{"formula": "Hf2Ta8CuC9N2", "sg": "R-3m", "xc": "r²SCAN", "magnetic moment per atom [μ_B/atom]": 0.00}
{"formula": "CsAlAs₂S₅", "sg": "P1", "case": "Ge replacing As", "xc": "r²SCAN, against HSE06's band edges", "energy of the defect's acceptor level (E_VBM = 0) [eV]": 1.53, "depth ΔE of the deepest defect level from the closer of E_c and E_v [eV]": 1.28}
{"formula": "Bi₁₁CmO₁₂(SO₃)₆", "sg": "P1", "xc": "r²SCAN", "density [g/cm3]": 7.89, "E_compound − E_competing phases [meV atom⁻¹]": 92, "atomization energy per atom [eV per atom]": 4.19}
{"formula": "Th₂Ir₂Pt₄Ga", "sg": "R-3m", "xc": "r²SCAN", "formation energy [eV per atom]": -0.90}
{"formula": "CaGdLuO₄", "sg": "Imma", "xc": "r²SCAN", "density [g/cm3]": 6.59, "E_compound − E_competing phases [meV atom⁻¹]": 62, "atomization energy per atom [eV per atom]": 6.68}
{"formula": "BeAl4GeN6", "sg": "P21", "xc": "HSEsol", "formation energy [eV per atom]": -1.32}
{"formula": "Mg7Be8InS16", "sg": "P-4", "xc": "r²SCANh", "computed energy gap including spin-orbit interaction [eV]": 1.31, "density [g/cm3]": 2.45, "E_compound − E_competing phases [meV atom⁻¹]": 101}
{"formula": "Ti2TaO6", "sg": "P42/mnm", "xc": "r²SCAN", "remark": "the magnetic order is undecided", "maximum magnetic moment on an individual atom [μB]": 0.34, "magnetic polarization J [T]": 0.12, "absolute spin polarisation at the Fermi level [%]": 100, "energy advantage of parallel spin alignment over the best alternative arrangement [meV per magnetic atom]": 2}
{"formula": "Sr15SnW8O40", "sg": "P1", "xc": "r²SCAN", "volume [Å³ per atom]": 14.0}
{"formula": "tetragonal Sr₂CaWO₆", "xc": "r²SCANh", "computed band gap E_g [eV]": 4.37, "experimental value": "Sr2CaWO6 (P21/c): band gap 3.6 eV (powder, diffuse reflectance)"}
{"formula": "Mg4PoSe3", "sg": "P-3m1", "xc": "G₀W₀@r²SCAN (with r²SCAN's spin-orbit coupling added)", "computed smallest direct gap from G0W0 with spin-orbit coupling [eV]": 0.90, "smallest vertical gap minus band gap by single-shot GW including spin-orbit effects [eV]": 0.00}
{"formula": "Zr₆ON₂(120) surface", "sg": "Pnnm", "xc": "r²SCAN", "E_surf [J m-2]": 1.82}